Simulation summary

C10H4F2O2S (space group Pnma, no. 62), P = 3 GPa by HSE06+D3 -> cell parameter a 19.46 Å, unit-cell parameter b 11.10 Å, length of lattice vector c 3.453 Å, crystallographic density Dx 2.014 g/cm³, average nearest-neighbor distance 1.255 Å, shortest center-to-vertex distance in the F coordination polyhedron 1.349 Å; vs experimental value: C10H4F2O2S (Pnma): a = 19.837 Å (single crystal, 120 K, single-crystal X-ray diffraction, on the paper's own axes)
TlLi2BiCl6 (space group R-3), at 0.5 GPa by HSE06 -> cell parameter a 6.607 Å, length of lattice vector c 22.90 Å, crystallographic density Dx 3.683 g/cm³, average nearest-neighbor distance 2.615 Å, shortest center-to-vertex distance in the Tl coordination polyhedron 3.213 Å, largest Tl–ligand distance in the first coordination shell 3.213 Å
rock salt yttrium monosulfide (space group Fm-3m, no. 225) by r2SCAN -> cell parameter a 5.524 Å, crystallographic density Dx 4.768 g/cm³, average nearest-neighbor distance 2.762 Å, shortest Y nearest-neighbor distance 2.762 Å; vs experimental value: a = 5.466 Å (NaCl type), density = 4.95 g/cm³
Ga2O8SbTa (space group Cmmm, no. 65), P = 3 GPa by HSE06 -> cell parameter a 6.393 Å, unit-cell parameter b 6.584 Å, length of lattice vector c 6.097 Å, crystallographic density Dx 7.377 g/cm³, average nearest-neighbor distance 1.966 Å, shortest center-to-vertex distance in the Ga coordination polyhedron 1.965 Å
Ni3Pd3Pt2 (space group R3m, no. 160), ferromagnetic by PBEsol -> cell parameter a 2.688 Å, length of lattice vector c 51.11 Å, crystallographic density Dx 13.79 g/cm³, average nearest-neighbor distance 2.595 Å
FeMn4Ni3 (space group Pmmm, no. 47), uniaxial strain ∥ [010]: +1% by PBEsol -> cell parameter a 2.883 Å, unit-cell parameter b 4.026 Å, length of lattice vector c 7.993 Å, crystallographic density Dx 8.087 g/cm³, average nearest-neighbor distance 2.452 Å, shortest center-to-vertex distance in the Ni coordination polyhedron 2.463 Å
NiPdPt2Zr4 (space group P1, no. 1) by r2SCAN -> cell parameter a 4.311 Å, unit-cell parameter b 5.387 Å, length of lattice vector c 6.376 Å, crystallographic density Dx 10.32 g/cm³, average nearest-neighbor distance 2.738 Å
ordered SnSi2.5Ge0.5C3 (space group R3m, no. 160) by r2SCAN -> cell parameter a 3.298 Å, length of lattice vector c 58.58 Å, crystallographic density Dx 4.716 g/cm³, average nearest-neighbor distance 1.953 Å, shortest center-to-vertex distance in the C coordination polyhedron 1.827 Å, largest C–ligand distance in the first coordination shell 2.211 Å
CsPrS2 (space group R-3m, no. 166) by PBEsol -> cell parameter a 4.181 Å, length of lattice vector c 23.76 Å, crystallographic density Dx 4.680 g/cm³, average nearest-neighbor distance 2.986 Å, shortest center-to-vertex distance in the Cs coordination polyhedron 3.470 Å, largest Cs–ligand distance in the first coordination shell 3.470 Å; vs experimental value: a = 4.232, c = 24.054 Å
NiFe3O6 (space group Cmmm) by r2SCAN -> cell parameter a 7.253 Å, unit-cell parameter b 9.621 Å, length of lattice vector c 2.942 Å, crystallographic density Dx 5.213 g/cm³, average nearest-neighbor distance 1.865 Å, shortest center-to-vertex distance in the Fe coordination polyhedron 1.782 Å
Cs3F6Rh (space group R-3, no. 148) by HSE06 -> cell parameter a 6.869 Å, length of lattice vector c 15.96 Å, crystallographic density Dx 4.702 g/cm³, average nearest-neighbor distance 2.288 Å
Na2Hg2CaBi2 (space group R-3m), -1% biaxial strain in the (0001) plane by r2SCAN -> cell parameter a 5.173 Å, length of lattice vector c 26.90 Å, crystallographic density Dx 7.233 g/cm³, average nearest-neighbor distance 3.177 Å, shortest center-to-vertex distance in the Bi coordination polyhedron 3.085 Å, largest Bi–ligand distance in the first coordination shell 3.645 Å
gamma-N3Nb4 (space group I4/mmm, no. 139) by r2SCAN -> cell parameter a 4.395 Å, length of lattice vector c 8.615 Å, crystallographic density Dx 8.256 g/cm³, average nearest-neighbor distance 2.173 Å, shortest center-to-vertex distance in the Nb coordination polyhedron 2.154 Å, largest Nb–ligand distance in the first coordination shell 2.236 Å; vs experimental value: a = 4.386, c = 8.683 Å (γ); NbN0.75 (alloy, tetragonal, I4/mmm): density = 8.32 g/cm³ (300 K, 42.9 at.% N)
Co2Ga2Yb (space group I4/mmm, no. 139), (001) plane strained biaxially by -1% by r2SCAN (remark: doubtful) -> cell parameter a 3.978 Å, length of lattice vector c 9.946 Å, εzz (z normal to the (001) plane) 1.224 %
AgIrW2 (space group Pmm2, no. 25), P = 4 GPa by r2SCAN -> cell parameter a 2.758 Å, unit-cell parameter b 4.490 Å, length of lattice vector c 4.921 Å, crystallographic density Dx 18.19 g/cm³, average nearest-neighbor distance 2.750 Å, mean bond length between the Ir site and its 12 nearest neighbours 2.782 Å
ordered Ga0.625Al0.375As (space group Cm, no. 8), P = 4 GPa by r2SCAN -> cell parameter a 26.82 Å, unit-cell parameter b 3.936 Å, length of lattice vector c 6.807 Å, crystallographic density Dx 4.916 g/cm³, average nearest-neighbor distance 2.413 Å, shortest center-to-vertex distance in the As coordination polyhedron 2.411 Å
Ag8BiIn3 (space group R3m, no. 160) by r2SCAN (remark: doubtful: the k-mesh, or the interpolation on it, may be too coarse) -> cell parameter a 5.573 Å, length of lattice vector c 27.34 Å
CaAg2GeS4 (space group I-42m) by HSE06 -> cell parameter a 6.994 Å, length of lattice vector c 7.171 Å, crystallographic density Dx 4.324 g/cm³, average nearest-neighbor distance 2.399 Å, shortest center-to-vertex distance in the S coordination polyhedron 2.211 Å, largest S–ligand distance in the first coordination shell 2.211 Å
ordered Cd0.5Hg0.5Se0.25Te0.75 (space group P3m1, no. 156) by PBEsol -> cell parameter a 4.524 Å, length of lattice vector c 14.82 Å, crystallographic density Dx 6.878 g/cm³, average nearest-neighbor distance 2.751 Å
BiF6Mg (space group R-3m, no. 166), P = 8 GPa by r2SCAN -> cell parameter a 6.570 Å, crystallographic density Dx 6.094 g/cm³, average nearest-neighbor distance 2.138 Å, mean bond length between the Mg site and its 12 nearest neighbours 2.530 Å
Cu6Pb (space group R-3m, no. 166) by r2SCAN -> cell parameter a 4.102 Å, length of lattice vector c 19.99 Å, crystallographic density Dx 10.07 g/cm³, average nearest-neighbor distance 2.459 Å
carbon disulfide (space group Pbcn, no. 60) by HSE06+D3 -> cell parameter a 6.088 Å, unit-cell parameter b 8.014 Å, length of lattice vector c 7.460 Å, crystallographic density Dx 1.389 g/cm³, average nearest-neighbor distance 1.542 Å, shortest center-to-vertex distance in the C coordination polyhedron 1.542 Å; vs experimental value: CS2 (phase not stated): density = 1.5539 g/cm³ (157.5 K)
MgTi2O4 (space group Cmcm), -3% biaxial strain in the (001) plane by r2SCAN -> cell parameter a 2.792 Å, unit-cell parameter b 9.294 Å, length of lattice vector c 10.13 Å, crystallographic density Dx 4.648 g/cm³, average nearest-neighbor distance 2.004 Å, shortest center-to-vertex distance in the Mg coordination polyhedron 2.032 Å; vs experimental value: unstrained MgTi2O4 (spinel, Fd-3m): density = 4.05 g/cm³ (pycnometry)
C5H8Te3 (space group C2/c), at 6 GPa by HSE06+D3 -> cell parameter a 10.64 Å, unit-cell parameter b 8.059 Å, length of lattice vector c 8.660 Å, crystallographic density Dx 4.144 g/cm³, average nearest-neighbor distance 1.322 Å, shortest center-to-vertex distance in the Te coordination polyhedron 2.019 Å
YRuPO (space group P4/nmm), +1% biaxial strain in the (001) plane by r2SCAN -> cell parameter a 4.004 Å, length of lattice vector c 7.845 Å, crystallographic density Dx 6.256 g/cm³, average nearest-neighbor distance 2.285 Å, shortest center-to-vertex distance in the Ru coordination polyhedron 2.314 Å, largest Ru–ligand distance in the first coordination shell 2.314 Å
NiTi2Zn5 (space group I4/mmm, no. 139) by r2SCAN -> cell parameter a 3.874 Å, length of lattice vector c 14.78 Å, crystallographic density Dx 7.207 g/cm³, average nearest-neighbor distance 2.610 Å
MnPb4 (space group Fmmm, no. 69), (001) plane strained biaxially by +2% by r2SCAN (remark: not the ground state) -> cell parameter a 6.844 Å, unit-cell parameter b 6.862 Å, length of lattice vector c 13.09 Å, crystallographic density Dx 9.552 g/cm³, average nearest-neighbor distance 2.956 Å, shortest center-to-vertex distance in the Pb coordination polyhedron 2.956 Å
benzonitrile (space group Pc, no. 7) by r²SCAN+D3(BJ) -> cell parameter a 3.737 Å, unit-cell parameter b 5.882 Å, length of lattice vector c 12.04 Å, crystallographic density Dx 1.300 g/cm³, average nearest-neighbor distance 1.135 Å, cell angle beta (conventional cell) 95.38 deg; vs experimental value: a = 3.829, b = 6.033, c = 12.139 Å (single crystal, 135 K, single-crystal X-ray diffraction, on the paper's own axes)
Co3NiSi6Ta2 (space group R3m, no. 160), P = 3 GPa by r2SCAN -> cell parameter a 3.810 Å, length of lattice vector c 38.94 Å, crystallographic density Dx 7.797 g/cm³, average nearest-neighbor distance 2.302 Å, shortest center-to-vertex distance in the Ni coordination polyhedron 2.330 Å, largest Ni–ligand distance in the first coordination shell 2.341 Å
silver thioarsenate (space group Pmn2_1, no. 31), (100) plane strained biaxially by +2% by HSE06 -> cell parameter a 7.739 Å, unit-cell parameter b 7.130 Å, length of lattice vector c 6.789 Å, crystallographic density Dx 4.670 g/cm³, average nearest-neighbor distance 2.331 Å, shortest center-to-vertex distance in the Ag coordination polyhedron 2.567 Å; vs experimental value: Ag3AsS4 (Pmn21): a = 7.801, b = 6.973, c = 6.567 Å (diffraction, on the paper's own axes)
Ge2NbTi2 (space group P4/mbm, no. 127) by r2SCAN -> cell parameter a 6.827 Å, length of lattice vector c 3.465 Å, crystallographic density Dx 6.867 g/cm³, average nearest-neighbor distance 2.579 Å
indium(III) oxide (space group C2/m, no. 12) by r2SCAN -> cell parameter a 13.70 Å, unit-cell parameter b 3.309 Å, length of lattice vector c 8.317 Å, crystallographic density Dx 7.486 g/cm³, average nearest-neighbor distance 2.139 Å, cell angle beta (conventional cell) 101.5 deg; vs experimental value: In2O3 (Ia-3): density = 7.2 g/cm³